Li-Pd-In compound LiPdIn₂ (Fm-3m) / vdW-DF / formation energy per atom -0.38 eV/atom
TiCo2Cu (P3m1) / DFT-PBEsol / formation energy per atom 0.10 eV/atom
Pt-In compound Pt₃In₇ (Im-3m) / DFT (LDA) / formation energy per atom -0.46 eV/atom
Tb₂Co₂₁B₆ (terbium cobalt boride) (Fm-3m) / DFT-PBE / formation energy per atom -0.19 eV/atom
CdCoF₄ (cadmium cobalt fluoride) (Cmmm), FM state / rSCAN (remark: doubtful: it includes the strain energy of another functional's geometry) / formation energy per atom -2.35 eV/atom
ZrTi3Si4 (Pm) / SCAN (remark: doubtful: it includes the strain energy of another functional's geometry) / formation energy per atom -0.80 eV/atom
cubic rubidium tribromoplumbate / DFT (LDA) / formation energy per atom -1.48 eV/atom
Si₃Ge₅ (P-43m) / DFT (LDA) / formation energy per atom 0.02 eV/atom
Ga₇NSb₆ (R3m) / PET-OMat-S (machine-learned potential) / formation energy per atom 0.02 eV/atom
CdSiAsF (P3m1) / SevenNet-l3i5 (machine-learned potential) (remark: doubtful: it includes the strain energy of another functional's geometry) / formation energy per atom -0.46 eV/atom
Pb₂SnTiO₆ (lead tin titanium oxide) (Pmm2) / LAK (remark: doubtful: it includes the strain energy of another functional's geometry) / formation energy per atom -2.20 eV/atom
Lu₂GaAlO₆ (lutetium gallium aluminum oxide) (R3) / DFT-PBEsol / formation energy per atom -3.07 eV/atom
SrAl₂TiO₆ (strontium aluminum titanium oxide) (R32) / DFT-PBE / formation energy per atom -2.80 eV/atom
PdNiSi2 (Pmc21) / RPBE (remark: doubtful: it includes the strain energy of another functional's geometry) / formation energy per atom -0.45 eV/atom
Pt-Ag-Cu compound PtAgCu₂ (P2/m) / LAK (remark: doubtful: it includes the strain energy of another functional's geometry) / formation energy per atom 0.02 eV/atom
In3PAsSb (Cm) / DFT-PBE / formation energy per atom -0.16 eV/atom
Ge₃SSeTe (Cm) / DFT-PBE / formation energy per atom -0.15 eV/atom
Zr2Mo2Si3Ge (Pm) / revPBE (remark: doubtful: it includes the strain energy of another functional's geometry) / formation energy per atom -0.30 eV/atom
Fe-Mn-Ni-Pt compound FeMnNiPt (P4/mmm) / MACE-MPA-0 (machine-learned potential) / formation energy per atom -0.16 eV/atom
Re-Fe-Ni compound ReFeNi₂ (Pmmm) / DFT-PBEsol (remark: not the ground state) / formation energy per atom 0.05 eV/atom
Ag₃AsS₃ (silver orthothioarsenite) (R3c) / vdW-DF-cx / formation energy per atom -0.16 eV/atom; vs measured: formation enthalpy = -111.3 kJ/mol (powder, 298 K, high-temperature reaction calorimetry)
Hf₅InN₆ (hafnium indium nitride) (C2/m) / MACE-MPA-0 (machine-learned potential) / formation energy per atom -1.40 eV/atom
cubic rhenium(VI) oxide, initial structure: Im-3 / DFT (r2SCAN) / formation energy per atom -1.77 eV/atom; vs measured: formation enthalpy = -611 kJ/mol (cubic, 298 K)
In₂GeSiO₇ (Cm) / DFT-PBE (remark: doubtful: it includes the strain energy of another functional's geometry) / formation energy per atom -1.82 eV/atom